DFT results

## OsYSr2O6 (P21/c, #14)
r2SCAN results
bulk modulus: 153 GPa

## Ga3Fe3Si2 (P-1, #2)
r2SCAN results
bulk modulus: 132 GPa

## Zn2MgTe3 (Imm2, #44)
r2SCAN+rVV10 results
bulk modulus: 47 GPa

## SnTi4N2 (Cmcm, #63)
r2SCAN results
bulk modulus: 180 GPa

## Hf4ScN5 (R-3m, #166)
r2SCAN results
bulk modulus: 267 GPa

## CuPbAsO4 (P-1, #2)
r2SCAN results
bulk modulus: 32 GPa

## Pd2Mo (Immm, #71)
r2SCAN results
bulk modulus: 241 GPa

## BaBeF4 (Pnma)
r2SCAN results
bulk modulus: 61 GPa

## Sc2OsSn (Fm-3m)
r2SCAN+rVV10 results
bulk modulus: 133 GPa

## rock salt InAs
r2SCAN+rVV10 results
bulk modulus: 76 GPa
experimental value: bulk modulus 40.6 GPa (rock-salt, high-pressure phase, extrapolated to zero pressure, EDXD)

## CrFe4LaSr4O15 (Cm, #8)
r2SCAN results
bulk modulus: 171 GPa

## In2Ta2NbS6 (R32)
r2SCAN+rVV10 results
bulk modulus: 39 GPa

## Rh6Sc2B (Fm-3m, #225)
r2SCAN+rVV10 results
bulk modulus: 221 GPa

## Cr7ScBa8F40 (P1, #1)
r2SCAN+U results
bulk modulus: 48 GPa

## V8Ca7LiO16 (C2/m, #12)
r2SCAN results
bulk modulus: 151 GPa

## WC-type VN (P-6m2)
PBEsol results
bulk modulus: 364 GPa
experimental value: VN (Fm-3m): bulk modulus 267.7 GPa (film, from elastic constants measured by line-focus acoustic microscopy)

## BeIr2Dy2 (C2/c, #15)
r2SCAN results
bulk modulus: 127 GPa

## Ni2Mn3O8 (C2/m)
r2SCAN+U results
bulk modulus: 157 GPa

## Co9SmSi4 (I4/mcm, #140)
r2SCAN results
bulk modulus: 199 GPa

## SrBi2 (P21/m)
r2SCAN+rVV10 results
bulk modulus: 33 GPa

## TlSrCl3 (Cmcm)
r2SCAN+rVV10 results
bulk modulus: 25 GPa

## ScNiSr2PO3 (P4/nmm, #129)
PBEsol results
bulk modulus: 103 GPa

## La2MgNbO6 (P21/c)
r2SCAN results
bulk modulus: 155 GPa

## Mn2Y2O7 (Fd-3m, #227)
r2SCAN results
bulk modulus: 211 GPa